DFT results

hexagonal ordered Ta$_{0.5}$Nb$_{0.5}$N [No. 187]
functional: GGA-PBE
remark: without LO-TO splitting
top zone-centre optical mode: 595 1/cm

CdZnSe2 [P63mc], -3% biaxial strain in the (0001) plane
functional: Stillinger-Weber (force field)
remark: without LO-TO splitting
top zone-centre optical mode: 328 1/cm

CuAu-ordered copper indium diselenide, at 1.5 GPa
functional: PET-MAD-S 1.6 (machine-learned potential)
remark: without LO-TO splitting
top zone-centre optical mode: 212 1/cm
expt.: CuInSe2 (I-42d) at ambient pressure: highest zone-centre phonon = 212 cm⁻¹ (unpolarised far-infrared reflectivity)

Al4AsP3 [P-43m]
functional: GGA-PBE
remark: without LO-TO splitting
top zone-centre optical mode: 414 1/cm

orthorhombic ordered Hf$_{0.5}$Ti$_{0.5}$Ge [No. 65]
functional: MACE-MPA-0 (machine-learned potential)
remark: without LO-TO splitting
top zone-centre optical mode: 261 1/cm

tetragonal ordered Hf$_{0.25}$Zr$_{0.5}$Ti$_{0.25}$O$_2$ [No. 121], -1% biaxial strain in the (110) plane
functional: r²SCAN
remark: without LO-TO splitting
top zone-centre optical mode: 752 1/cm

NbTi5C2N2 [C2]
functional: MACE-MPA-0 (machine-learned potential)
remark: without LO-TO splitting
top zone-centre optical mode: 611 1/cm

tetragonal ordered Sc$_{0.25}$Ga$_{0.25}$Al$_{0.5}$N [No. 111]
functional: r²SCAN
remark: without LO-TO splitting
top zone-centre optical mode: 718 1/cm

vacancy-ordered double perovskite cesium tellurium chloride [No. 225], -1% biaxial strain in the (001) plane
functional: r²SCAN
remark: without LO-TO splitting
top zone-centre optical mode: 281 1/cm
expt.: unstrained Cs2TeCl6 (Fm-3m): highest zone-centre phonon = 289 cm⁻¹ (single crystal, Raman)

Ga2AlSb3 [Imm2], at 6 GPa
functional: PBE+D3(BJ)
remark: without LO-TO splitting
top zone-centre optical mode: 353 1/cm

GeSiO4 [Cmmm], +1% uniaxial strain along [010]
functional: GGA-PBEsol
remark: without LO-TO splitting
top zone-centre optical mode: 860 1/cm

hexagonal cobalt(II) telluride [No. 194], +1.5% biaxial strain in the (0001) plane, other dimensions held
functional: GGA-PBE
remark: without LO-TO splitting
top zone-centre optical mode: 211 1/cm